Calculated properties

| Formula | Space group | System | Method | Remark | Result | experiment |
|---|---|---|---|---|---|---|
| Pb$_3$Se$_2$Te | C2/c, monoclinic | - | DFT-HSE06 | doubtful: it includes the strain energy of another functional's geometry | energy relative to the C2/m order 3.318 meV/atom | - |
| In$_2$GaAlSb$_4$ | P3m1, trigonal | - | SevenNet-0 (machine-learned potential) | - | volume 33 Å³/atom | - |
| Mo$_7$Ir$_3$ | P3m1, trigonal | - | DFT-PBE | - | energy of formation 0.0 eV/atom | - |
| La$_2$Ru$_3$Fe$_3$Si$_4$ | P2/m, monoclinic | - | DFT-PBEsol | - | volume 15 Å³/atom | - |
| CuCl$_2$ | - | free-standing 2D crystal, +3% in-plane uniaxial strain perpendicular to the shortest lattice vector, other dimensions fixed | DFT-PBE | - | largest spin moment on one atom 0.058 μB; energy relative to the unstrained cell -0.481 meV/atom; uniaxial stress, positive in tension 0.083 N/m | - |
| Pt$_2$GeSi | Cm, monoclinic | - | DFT (LDA) | - | density 13.35 g/cm³; mean distance to the nearest neighbour 2.427 Å; lattice constant a 11.94 Å; lattice constant b 7.257 Å; lattice constant c 5.636 Å; β of the conventional cell 90.17 ° | - |
| Pb2TeS | R-3m | - | DFT-r2SCAN | - | volume 31 Å³/atom | - |
| ScAl$_3$N$_4$ | P-43m, cubic | - | PBE0 | - | computed smallest direct gap 5.629 eV | - |
| CaF2-type NiSi$_2$ | - | P = 3 GPa | DFT-PBE | - | density of states within about 0.2 eV of the Fermi level 0.294 states/eV per atom; mean Fermi velocity 6.798 10⁵ m/s | - |
| HfZrCrN3 | I4mm | - | DFT-PBE | - | density of states within about 0.2 eV of the Fermi level 0.342 states/eV per atom; spin polarisation near the Fermi level 5.59 %; largest spin moment on one atom 2.311 μB | - |
| SnSiGe$_2$ | P3m1, trigonal | uniaxial strain ∥ [11-20]: +2.4%, transverse dimensions constant | DFT-r2SCAN | without LO-TO splitting | top optical phonon 377 cm-1 | - |
| β-Si$_3$N$_4$ | - | initially P63/m | HSE06@PBE | - | computed smallest direct gap 6.037 eV | Si3N4 (c (cubic), Fd-3m): band gap 4.8 eV |
| AgCuS | Cmcm, orthorhombic | (010) in-plane biaxial strain of -3.6% | DFT (LDA) | doubtful: it relaxed to a cell whose proportions differ from the given one's by over 8% | volume 16 Å³/atom | unstrained AgCuS (Cmcm): volume 18.00 Å³/atom (diffraction) |
| PbGe$_2$C | R3m, rhombohedral | constrained to the SnGe$_2$C lattice | DFT-r2SCAN | - | density of states within about 0.2 eV of the Fermi level 0.064 states/eV per atom | - |
| In2Ga2SSe3 | P3m1 | - | DFT-PBEsol | - | computed band gap 0.6 eV | - |
| Si$_3$Ge$_3$N$_8$ | Cc, monoclinic | [001]–[010] shear strain: +5.4% | r²SCAN+rVV10 | - | computed band gap 4.0 eV | - |
| CuCo$_6$ | Cmcm, orthorhombic | - | DFT-PBEsol | - | density of states within about 0.4 eV of the Fermi level 1.078 states/eV per atom; spin polarisation near the Fermi level -66.99 %; largest spin moment on one atom 1.647 μB | - |
| VWO$_5$ | I4mm, tetragonal | - | DFT-r2SCAN | - | volume 16 Å³/atom | - |
| AlBP$_2$ | R3m, rhombohedral | P = 4.5 GPa | PET-OMAD-S (machine-learned potential) | - | volume 15 Å³/atom | - |
| CuNi | P-6m2, hexagonal | - | DFT-PBE | - | volume 11 Å³/atom | - |
| B1 InN | - | constrained to the HfN lattice | DFT-PBEsol | - | computed smallest direct gap 1.818 eV | unstrained InN (wurtzite, P63mc): band gap 0.7 eV (298 K, approximate) |
| vacancy-ordered double perovskite Rb2SnBr6 | Fm-3m | -0.75% biaxial strain in the (001) plane | CHGNet 0.3.0+D3(BJ) (machine-learned potential) | - | volume 34 Å³/atom | - |
| LiBF$_4$ | Cmcm, orthorhombic | - | DFT-PBE | - | density 2.217 g/cm³; mean distance to the nearest neighbour 1.508 Å; lattice constant a 6.266 Å; mean distance from the Li site to its 8 nearest neighbours 2.348 Å | LiBF4 (orthorhombic): density 1.967 g/cm³ |
| HfAgSn | P-62m, hexagonal | - | DFT-r2SCAN | - | volume 21 Å³/atom | - |
| CuPt-ordered Ga2PAs | R3m | -1% biaxial strain in the (0001) plane | GFN1-xTB (tight binding) | - | volume 23 Å³/atom | - |
| TiSi$_2$O$_6$ | C2, monoclinic | (001) in-plane biaxial strain of +0.75% | MACE-MPA-0+D3(BJ) (machine-learned potential) | - | energy relative to the unstrained cell 0.356 meV/atom; mean in-plane stress, positive in tension 0.521 GPa | - |
| Sc3NiSi3 | C2/m | -4.5% biaxial strain in the (001) plane | MACE-MPA-0 (machine-learned potential) | - | energy relative to the unstrained cell 45.88 meV/atom; mean in-plane stress, positive in tension -10.43 GPa | - |
| Pd$_2$SeTe | P-6m2, hexagonal | - | WC | - | density of states within about 0.2 eV of the Fermi level 0.549 states/eV per atom | - |
| orthorhombic BaBr$_2$ | Pnma, orthorhombic | - | DFT-PBE | - | density 4.636 g/cm³; mean distance to the nearest neighbour 3.300 Å; lattice constant a 8.364 Å; lattice constant b 5.063 Å; lattice constant c 10.05 Å; mean distance from the Br site to its first shell of neighbours 3.335 Å | density 4.781 g/cm³ (orthorhombic, 298 K), a = 8.276, b = 4.956, c = 9.919 Å (quoted from Brackett et al., on the paper's own axes) |
| SnReSe$_4$ | P2/m, monoclinic | - | DFT-PBEsol | - | density of states within about 0.2 eV of the Fermi level 0.680 states/eV per atom; spin polarisation near the Fermi level 16.98 %; largest spin moment on one atom 0.612 μB | - |
| GaAl$_2$As$_3$ | Imm2, orthorhombic | (001) in-plane biaxial strain of +3% | rev-vdW-DF2 | - | mean electron mass 0.07 m_e | - |
| FeCoF4 | Cmmm | -1.6% uniaxial strain along [010] | DFT-HSE06 | - | largest spin moment on one atom 3.731 μB | - |